{"formula": "SrMoO4", "sg": "No. 11", "xc": "PET-OMAD-S (machine-learned potential)", "cell volume per atom [Å³ per atom]": 15, "expt.": "SrMoO4 (I41/a): volume 14.59 Å³/atom (diffraction)"}
{"formula": "β-Ga2O3", "xc": "GFN1-xTB (tight binding)", "cell volume per atom [Å³ per atom]": 11, "expt.": "volume 10.44 Å³/atom (273 K, diffraction)"}
{"formula": "HfIrSi2", "sg": "Pmn21", "xc": "PBEsol", "cell volume per atom [Å³ per atom]": 15}
{"formula": "Nb5Pb", "sg": "No. 65", "xc": "HSE06", "cell volume per atom [Å³ per atom]": 19}
{"formula": "ordered Sc0.5Al0.5N", "sg": "No. 166", "case": "at 12 gigapascals", "xc": "CHGNet 0.3.0+D3(BJ) (machine-learned potential)", "cell volume per atom [Å³ per atom]": 9}
{"formula": "GeSiCSn", "sg": "P3m1", "case": "at 5 GPa", "xc": "MS-B86bl", "cell volume per atom [Å³ per atom]": 18}
{"formula": "AlP", "sg": "P42/mnm", "case": "+3% uniaxial strain along [001]", "xc": "r2SCAN", "cell volume per atom [Å³ per atom]": 22}
{"formula": "In3Ga2As2P3", "sg": "No. 160", "xc": "PET-MAD-S 1.6+D3(BJ) (machine-learned potential)", "cell volume per atom [Å³ per atom]": 24}
{"formula": "GaAl2P3", "sg": "No. 44", "case": "at 4 gigapascals", "xc": "LDA", "cell volume per atom [Å³ per atom]": 19}
{"formula": "cubic BaMoO3", "case": "under uniaxial strain of -2% in the [111] direction", "xc": "r2SCAN", "cell volume per atom [Å³ per atom]": 13}
{"formula": "AuPt2Zn", "sg": "No. 119", "xc": "r2SCAN+rVV10", "cell volume per atom [Å³ per atom]": 15}
{"formula": "CdPtSn", "sg": "No. 216", "xc": "r2SCAN", "cell volume per atom [Å³ per atom]": 22}
{"formula": "Cu2GaBTe4", "sg": "No. 82", "case": "under uniaxial strain of +1% in the [100] direction", "xc": "PBEsol", "cell volume per atom [Å³ per atom]": 24}
{"formula": "HfSn2S5Se", "sg": "Cm", "xc": "optB88-vdW", "cell volume per atom [Å³ per atom]": 24}
{"formula": "AlPSe3", "sg": "C2/m", "xc": "r2SCAN+D3(BJ)", "cell volume per atom [Å³ per atom]": 26}
{"formula": "L12 ZrAl3", "sg": "No. 221", "xc": "PBEsol", "cell volume per atom [Å³ per atom]": 17, "expt.": "ZrAl3 (I4/mmm): volume 17.34 Å³/atom (diffraction)"}
{"formula": "ordered Mg0.75Zn0.25O", "sg": "No. 25", "case": "(001)-plane biaxial strain: -1.5%", "xc": "WC", "cell volume per atom [Å³ per atom]": 11}
{"formula": "Heusler LiAg2In", "xc": "r2SCAN+SOC", "cell volume per atom [Å³ per atom]": 18, "expt.": "volume 17.72 Å³/atom (diffraction)"}
{"formula": "AlLaSn", "sg": "No. 129", "xc": "optB86b-vdW", "cell volume per atom [Å³ per atom]": 27}
{"formula": "Sc3IrRuTl", "sg": "I4/mmm", "xc": "PET-OMat-S (machine-learned potential)", "cell volume per atom [Å³ per atom]": 19}
{"formula": "InSbO4", "sg": "I-4", "xc": "PBEsol", "remark": "doubtful: it relaxed to a cell whose proportions differ from the given one's by over 8%", "cell volume per atom [Å³ per atom]": 22}
{"formula": "PdPtAgZn", "sg": "I4/mmm", "xc": "SevenNet-0 (machine-learned potential)", "cell volume per atom [Å³ per atom]": 16}
{"formula": "LiCuIn2Te2Se2", "sg": "No. 42", "xc": "LDA", "cell volume per atom [Å³ per atom]": 27}
{"formula": "baddeleyite-type NbNO", "sg": "No. 14", "case": "(010)-plane biaxial strain: +1.5%", "xc": "AM05", "cell volume per atom [Å³ per atom]": 11, "expt.": "unstrained NbNO (P21/c): volume 10.65 Å³/atom (diffraction)"}
{"formula": "alpha-quartz SiO2", "case": "under uniaxial strain of +0.5% in the [0001] direction", "xc": "PBEsol", "cell volume per atom [Å³ per atom]": 13, "expt.": "unstrained SiO2 (P3221): volume 12.56 Å³/atom (298 K, diffraction)"}
{"formula": "Cs2RbWF6", "sg": "No. 225", "xc": "PET-MAD-S 1.6 (machine-learned potential)", "cell volume per atom [Å³ per atom]": 21}
{"formula": "Ag3SeF", "sg": "R3", "xc": "PBEsol+D3", "remark": "doubtful: it relaxed to a cell whose proportions differ from the given one's by over 8%", "cell volume per atom [Å³ per atom]": 18}
{"formula": "L12 Pt3Ag", "sg": "No. 221", "case": "under uniaxial strain of -1% in the [110] direction", "xc": "LAK", "cell volume per atom [Å³ per atom]": 17, "expt.": "unstrained Pt3Ag (Pm-3m): volume 14.83 Å³/atom (diffraction)"}
{"formula": "SrO2", "sg": "No. 71", "xc": "optB88-vdW", "cell volume per atom [Å³ per atom]": 16, "expt.": "SrO2 (I4/mmm): volume 13.76 Å³/atom (diffraction)"}
{"formula": "Pt3TeS2Se3", "sg": "No. 8", "xc": "r2SCAN+rVV10", "cell volume per atom [Å³ per atom]": 21}
{"formula": "LaAl2Si2", "sg": "No. 164", "xc": "r2SCAN-L", "cell volume per atom [Å³ per atom]": 22}
{"formula": "Zr3N4", "sg": "No. 12", "xc": "r2SCAN", "remark": "doubtful: two programs disagree under PBEsol", "cell volume per atom [Å³ per atom]": 14, "expt.": "Zr3N4 (I-43d): volume 10.94 Å³/atom (diffraction)"}